Calculated properties

We ran rMS-RPBEl on the point defect Sn_{Co} in CoTa2 (I4/mcm, No. 140) (1-in-8 replacement) and found that its density of states N(E) averaged over approximately E_F ± 0.4 eV is 0.921 states/eV per atom.
We ran DFT (PBEsol) on In substituting for Cd (next to 2 Se and 2 Te) in MgCd2SeTe2 (Imm2) (1 in 10) and found that its substitutional energy is 0.9 eV.
We ran HSEsol on the VTi2C (11-20) surface (P63/mmc, No. 194) (4.4 Å thick film) and found that its calculated bandgap is 0.0 eV.
When the PbYb (110) surface (P4/mmm, No. 123) (7.5 Å thick film) is calculated with HISS (remark: doubtful: it includes the strain energy of another functional's geometry), the surface energy σ is 0.6 J/m2.
When the point defect C_{N} (next to 2 Ga and 2 In) in ordered In0.25Ga0.75N (Pmm2, No. 25) (1-in-16 replacement) is calculated with MACE-MPA-0 (machine-learned potential), the substitutional energy is 2.2 eV.
When the (100) surface plane of Ti3Al (trititanium aluminide) (Pmmn, No. 59) (9.2 Å thick film) is calculated with DFT-LDA (remark: doubtful: it includes the strain energy of another functional's geometry), the surface energy σ is 2.1 J/m2.
Experimentally, In0.75Ga0.25As (alloy, F-43m) has a band gap of 0.57 eV (13 K, photoluminescence). We ran HSE06 hybrid DFT on ordered In0.75Ga0.25As (Cm, No. 8) and found that its calculated max. energy gap near E_F is 0.338 eV and its calculated highest occupied to lowest unoccupied eigenvalue gap is 0.338 eV.
We ran BEEF-vdW on Au3SnSb2 (I4/mmm) and found that its density of states N(E) averaged over approximately E_F ± 0.4 eV is 0.438 states/eV per atom.
We ran DFT (PBEsol) on Pd6BC (P312) and found that its density of states N(E) averaged over approximately E_F ± 0.4 eV is 0.417 states/eV per atom, its Voigt–Reuss–Hill shear modulus is 58.75 GPa, its polycrystalline Young's modulus (Hill) is 161.1 GPa, its Γ-point frequency of the computational cell's topmost phonon branch is 579.3 cm-1, its energy of mixing ΔE_mix (reference states: Pd3B and Pd3C, both in space group P6322) is 0.200 meV per atom and its isotropic Poisson ratio (VRH) is 0.371.
When the Al3As2Sb (10-10) surface (P63mc, No. 186) (3.6 Å thick film) is calculated with HSE12s, the calculated minimum vertical band gap is 2.509 eV.
When the (100) surface of K2CuNbS4 (Fddd) (5.5 Å film) is calculated with DFT (PBEsol), the EA is 3.7 eV.
When the Al4CuPdCa2 (010) surface (Amm2, No. 38) (8.3 Å thick film) is calculated with HSE06 hybrid DFT, the work function Φ is 3.8 eV.
When an atomically thin sheet of YbOBr (ytterbium oxybromide) (P4/nmm, No. 129) (2-layer stack) is calculated with optB86b-vdW (remark: 4f levels left out), the EA is 2.9 eV.
When B substituting for C (next to 1 Al) in Y3AlC3 (Pmma) (1 in 12) is calculated with DFT (PBEsol), the substitutional energy is 1.0 eV.
We ran r²SCAN+SOC on a neutral Sc-on-Ga antisite (next to 8 Ga and 4 Hf) in ScHfGa6 (P4/mmm) (32-atom cell, from the pure elements) (remark: doubtful) and found that its defect formation enthalpy ΔH_f is -0.3 eV.
We ran DFT (PBEsol) on Nb3Ti5C8 (R3m) and found that its density of states N(E) averaged over approximately E_F ± 0.4 eV is 0.271 states/eV per atom.
When the neutral point defect V_{Te} (site 2 of 2) in Ge6S3SeTe2 (Pm, No. 6) (24-atom supercell) is calculated with DFT (PBEsol), the mean radial shift ⟨Δr⟩ of the defect's first neighbours (negative if inward) is -0.271 Å and the maximum host-atom displacement Δr_max is 1.480 Å.
We ran vdW-DF-C09 on the neutral point defect V_{Au} in a sheet of InAuTe2 (32-atom supercell) and found that its total spin magnetic moment of the cell is 1 μB and its highest spin moment of any atom is 0.406 μB.
When Al2V2O7 (C2/c) is calculated with MACE-MPA-0 (machine-learned potential), the bulk modulus B_0 is 111 GPa.
We ran HSE06 hybrid DFT on the SnPb4S5 (100) surface (I4/m, No. 87) (9.3 Å thick film) (remark: doubtful: the cells may differ in a second way, such as a distortion that only some of them made, so their differences needn't come from the stated change) and found that its calculated minimum vertical band gap is 1.614 eV.
When the neutral point defect S_{i} in Hg3Cd3S5Se (P1, No. 1) (36-atom supercell, elemental reference states) is calculated with r2SCAN meta-GGA, the defect formation enthalpy ΔH_f is 1.4 eV.
When the neutral point defect Y_{i} in Cu2Y2Mg (P4/mbm, No. 127) (30-atom supercell, elemental reference states) is calculated with DFT (PBEsol) (remark: doubtful), the defect formation enthalpy ΔH_f is 2.0 eV.
When the point defect Y_{Ba} in Ga2PtBa (R-3m, No. 166) (1-in-8 replacement) is calculated with MS-PBEl, the density of states N(E) averaged over approximately E_F ± 0.4 eV is 0.631 states/eV per atom.
We ran PET-MAD-S 1.6 (machine-learned potential) on a neutral Y-on-Zn antisite in YRhZn (P31m) (27-atom cell, from the pure elements) and found that its defect formation enthalpy ΔH_f is 0.4 eV.
We ran DFT (PBEsol) on the (100) surface of Fe8Al2Si (C2/m) (10.0 Å film) and found that its surface energy σ is 2.7 J/m2.
When Mn4VTi3 (P4/mmm, No. 123) is calculated with PBEsol+DMFT, the maximum dynamically screened moment of a d shell in the paramagnetic state is 0.379 μB and the maximum instantaneous local moment of a d shell is 1.943 μB.
We ran r2SCAN meta-GGA on YAuCuSi2 (I-4m2) and found that its E_form is -0.6 eV/atom.
When the point defect Si_{Al} in AlCsTe2 (I4/mcm, No. 140) (1-in-8 replacement) is calculated with r²SCANh, the calculated max. energy gap near E_F is 1.368 eV, the calculated highest occupied to lowest unoccupied eigenvalue gap is 0.673 eV, the total spin magnetic moment of the cell is 0.999 μB and the highest spin moment of any atom is 0.153 μB.
When the neutral point defect V_{Ti} (site 2 of 2) in TaTi4Hf3N8 (R-3m, No. 166) (32-atom supercell, elemental reference states) is calculated with HSE06 hybrid DFT (remark: doubtful: it includes the strain energy of another functional's geometry), the defect formation enthalpy ΔH_f is 2.6 eV.
When IrCdRbCl6 (P312, No. 149) is calculated with HSE06 hybrid DFT, the E_form is -1.2 eV/atom.
We ran r2SCAN meta-GGA on MgV2Se4 (C2/m) and found that its density of states N(E) averaged over approximately E_F ± 0.2 eV is 0.459 states/eV per atom.
When the point defect In_{Ta} (11-fold site) in Ta5Si3 (pentatantalum trisilicide) (Fmmm, No. 69) (1-in-20 replacement) is calculated with r2SCAN meta-GGA, the substitutional energy is 3.1 eV.